Calculated properties

galenobismutite (Bi2PbS4) | optB86b-vdW | lattice constant a: 11.728 Å | b-axis lattice constant: 4.087 Å | unit-cell parameter c: 14.583 Å [experimental value: a = 11.79, b = 4.1, c = 14.59 Å (diffraction, on the paper's own axes)]
mcconnellite (CrCuO2) | rev-vdW-DF2 | lattice constant a: 2.938 Å | unit-cell parameter c: 17.343 Å [experimental value: a = 2.983, c = 17.16 Å (mcconnellite, delafossite type)]
A15-type V3Ge | DFT-PBEsol | lattice constant a: 4.705 Å [experimental value: a = 4.769 Å (beta-W type (A15), X-ray diffraction)]
D022 TaPd3 (I4/mmm) | revPBE | lattice constant a: 3.945 Å | unit-cell parameter c: 8.106 Å [experimental value: a = 3.88, c = 7.978 Å (diffraction)]
KCu3S2 (C2/m) | revPBE | lattice constant a: 14.811 Å | b-axis lattice constant: 3.962 Å | unit-cell parameter c: 8.548 Å | interaxial angle β: 113.62 deg [experimental value: a = 14.773, b = 3.946, c = 8.182 Å (single crystal, X-ray diffraction, on the paper's own axes)]
alpha-Mo3Bi2O12 | vdW-DF3-opt2 | lattice constant a: 7.726 Å | b-axis lattice constant: 11.416 Å | unit-cell parameter c: 11.878 Å | interaxial angle β: 114.93 deg
monoclinic AuRbCl4 (C2/c, #15) | optB88-vdW | lattice constant a: 12.211 Å | b-axis lattice constant: 5.782 Å | unit-cell parameter c: 9.908 Å | interaxial angle β: 101.36 deg [experimental value: b = 5.902 Å (crystal structure determination, on the paper's own axes)]
trigonal Nb4Ba5O15 (P-3m1, #164) | vdW-DF2 | lattice constant a: 5.947 Å | unit-cell parameter c: 12.094 Å [experimental value: a = 5.788, c = 11.778 Å (5H)]
SnZr2C MAX phase (P6_3/mmc, #194) | DFT (r2SCAN) | lattice constant a: 3.375 Å | unit-cell parameter c: 14.659 Å [experimental value: a = 3.35, c = 14.57 Å (MAX phase)]
monoclinic Ti2Nd2O7 (P2_1, #4) | RPBE | lattice constant a: 7.719 Å | b-axis lattice constant: 5.590 Å | unit-cell parameter c: 13.556 Å | interaxial angle β: 98.31 deg [experimental value: a = 7.675, b = 5.466, c = 13.005 Å (monoclinic layered perovskite, ceramic, X-ray diffraction, on the paper's own axes)]
monoclinic MnPS3 (C2/m, #12) | r2SCAN+D3 (remark: D3 may have made this false) | lattice constant a: 6.019 Å | b-axis lattice constant: 10.431 Å | unit-cell parameter c: 6.749 Å | interaxial angle β: 107.10 deg [experimental value: a = 6.077, b = 10.55, c = 6.805 Å (monoclinic layered, powder XRD, on the paper's own axes)]
BaMn2P2 (I4/mmm) | vdW-DF2 | lattice constant a: 4.059 Å | unit-cell parameter c: 13.324 Å [experimental value: a = 4.038, c = 13.065 Å (ThCr2Si2-type tetragonal, 300 K, powder XRD)]
orthorhombic Cr3C2 | HSEsol | lattice constant a: 5.573 Å | b-axis lattice constant: 2.758 Å | unit-cell parameter c: 11.573 Å [experimental value: a = 5.553 Å (on the paper's own axes)]
triclinic CuCsS6 (P-1, #2) | PBE0 | lattice constant a: 7.513 Å | b-axis lattice constant: 11.234 Å | unit-cell parameter c: 11.330 Å | α: 75.24 deg | interaxial angle β: 84.11 deg | γ: 77.98 deg
C14 Os2Y (P6_3/mmc, #194) | SCAN | lattice constant a: 5.239 Å | unit-cell parameter c: 8.832 Å [experimental value: a = 5.303, c = 8.786 Å (MgZn2 type)]
orthorhombic Nb2K4S11 (Pca2_1, #29) | revPBE+D3 | lattice constant a: 13.003 Å | b-axis lattice constant: 7.374 Å | unit-cell parameter c: 17.674 Å [experimental value: a = 13.107, b = 7.471, c = 17.966 Å (293 K, diffraction, on the paper's own axes)]
matlockite-type BiOI | HSEsol | lattice constant a: 3.951 Å | unit-cell parameter c: 9.382 Å [experimental value: a = 3.999, c = 9.167 Å (powder XRD)]
orthorhombic NiLa3 (Pnma, #62) | revPBE | lattice constant a: 7.249 Å | b-axis lattice constant: 10.360 Å | unit-cell parameter c: 6.682 Å
Ru2Si3 (Pbcn) | vdW-DF2 | lattice constant a: 11.452 Å | b-axis lattice constant: 9.182 Å | unit-cell parameter c: 5.711 Å [experimental value: a = 10.991, b = 8.905, c = 5.495 Å (diffraction, on the paper's own axes)]
demicheleite-(Br) (BiSBr) | revTPSS | lattice constant a: 8.177 Å | b-axis lattice constant: 4.046 Å | unit-cell parameter c: 10.121 Å [experimental value: a = 8.02, b = 4.01, c = 9.7 Å (diffraction, on the paper's own axes)]
α-BeO | AM05 | lattice constant a: 2.699 Å | unit-cell parameter c: 4.381 Å [experimental value: a = 2.7 Å (hP4)]
D022 NbAl3 (I4/mmm) | optB86b-vdW | lattice constant a: 3.840 Å | unit-cell parameter c: 8.609 Å [experimental value: a = 3.844, c = 8.605 Å (D022)]
SrMg3SiN4 (I41/a) | PBE0 | lattice constant a: 11.504 Å | unit-cell parameter c: 13.517 Å [experimental value: a = 11.495, c = 13.512 Å (293 K, diffraction)]
chalcostibite CuSbS2 | vdW-DF3-opt2 | lattice constant a: 6.077 Å | b-axis lattice constant: 3.800 Å | unit-cell parameter c: 14.371 Å [experimental value: a = 6.021, b = 3.802, c = 14.501 Å (orthorhombic chalcostibite, powder XRD, on the paper's own axes)]